r2SCAN+U gives monoclinic Mn₄LiO₈ (Cm) an atomic volume of 10.8 Å³ per atom. When Mn4LiO8 (P213) is measured, the volume is 10.42 Å³/atom (293 K, diffraction).
DFT (r2SCAN) predicts that hexagonal InPtGd (P6̄2m) has a magnetic moment per atom of 2.48 Bohr magnetons per atom.
DFT (r2SCAN) predicts that monoclinic OsMnN₂ (Pc) has a current spin polarization along the optimal direction of 0.0 %, a maximum altermagnetic splitting ΔE_max of 0.00 eV, an average altermagnetic spin splitting of 0.000 eV and an altermagnetic (AM) stabilisation energy ΔE = min(E_non-AM) − min(E_AM) of -12.3 meV per magnetic atom.
r2SCAN+D4 gives hexagonal LiIO₃ (P6₃) a density of 4.63 g cm⁻³ and an energy relative to competing phases of -63 meV per atom. Experimentally, it has a density of 4.487 g/cm³ (hexagonal).